1. BaNi2GeAs (No. 12), +1% uniaxial strain along [010]: SevenNet-0 (machine-learned potential) total energy per atom referenced to zero strain 0.437 meV/atom, stress along the uniaxial loading direction (positive for tension) 0.701 GPa
2. BaPbSn2O6 (Amm2), -0.8% biaxial strain in the (001) plane: vdW-DF-C09 calculated band gap 0.57 eV
3. HfZrO3Te, 2D slab, +2% uniaxial strain along a shortest lattice vector, other dimensions held: PET-MAD-S 1.6 (machine-learned potential) total energy per atom referenced to zero strain 3.297 meV/atom, uniaxial membrane stress (negative in compression) 2.460 N/m
4. InGaPAs (No. 156), -1.2% biaxial strain in the (0001) plane: LDA total energy per atom referenced to zero strain 3.266 meV/atom, average in-plane stress (σxx + σyy)/2 (tensile > 0) -1.882 GPa
5. TiMo (No. 166): SevenNet-0 (machine-learned potential) (remark: doubtful: it relaxed to a cell whose proportions differ from the given one's by over 8%) ΔEf -0.17 eV/atom
6. ScVAs2Br2 (No. 6), +1% uniaxial strain along [010]: PBE+D3(BJ) (remark: doubtful) hole eff. mass (directional harmonic avg.) 1.856 m₀
7. ordered ZnSe0.5Te0.5 (No. 115), +2% uniaxial strain along [110], other dimensions held: HSE06@PBE calculated band gap 1.60 eV [lab value: unstrained ZnSe0.5Te0.5 (alloy, F-43m): band gap 2.12 eV]
8. Co10Pd5Ni (Pm), +2% uniaxial strain along [001], other dimensions held: PBEsol average nearest-neighbor distance ⟨dNN⟩ 2.464 angstrom, d_min(Pd–first shell) 2.530 angstrom, longest Pd–X distance (X = first-shell neighbor) 2.703 angstrom
9. zirconium tetrachloride (ZrCl4) (No. 13), -3% uniaxial strain along [010]: LDA (remark: doubtful) hole eff. mass (directional harmonic avg.) 1.655 m₀
10. chalcopyrite zinc germanium arsenide (No. 122): PBE (remark: without LO-TO splitting) highest-frequency Γ mode without LO–TO splitting 256 cm-1 [lab value: highest zone-centre phonon 276 cm⁻¹ (room-temperature micro-Raman)]
11. NbN (I41md), -2.25% biaxial strain in the (001) plane, other dimensions held: PBEsol (remark: doubtful: the gap is so narrow that the bands may be crossed or inverted) calculated band gap 0.08 eV [lab value: unstrained NbN (Fm-3m): band gap 0 eV (a metal, no gap)]
12. W3MoS4Te4 (Pm), +2% uniaxial strain along [010]: PBEsol average DOS within approximately ±0.4 eV of the Fermi level 0.320 states/eV per atom